Simulation summary

Calculations on MnSnF6 (R-3) with r²SCAN+U+rVV10 yield an atomic volume of 14 Å3/atom. Experiment gives it a volume of 14.93 Å³/atom (diffraction).

With DFT-HSE06, we obtain for RbScInSe3 (No. 12) a heat of formation of -1.4 eV atom⁻¹.

Calculations on eulytite-type bismuth orthogermanate with DFT-HSE06 yield a heat of formation of -1.5 eV atom⁻¹.

With DFT-r2SCAN, we obtain for Mn2GaAl (No. 123) a crystal density of 6.12 g cm⁻³, an energy relative to competing phases of 1 meV/atom, a cohesive energy per atom of 3.50 eV atom⁻¹ and a Fermi-level density of states of 0.37 per eV per atom.

With r²SCAN+rVV10, we obtain for tetragonal dimagnesium cobalt pentahydride a calculated bandgap of 0.4 eV. When it is measured, the band gap is 2.0 eV (empty Mg p-states to valence band edge, X-ray absorption and emission).

Calculations on NiMnFe2O6 (No. 146) with r²SCAN+U yield a magnetic moment of 0.1 Bohr magnetons per atom.

Calculations on Pd3Pb2S2 (No. 59) with DFT-r2SCAN yield a magnetic moment of 0.0 Bohr magnetons per atom.

With DFT-r2SCAN, we obtain for Ti4As3 (No. 220) a magnetic moment of 0.0 Bohr magnetons per atom.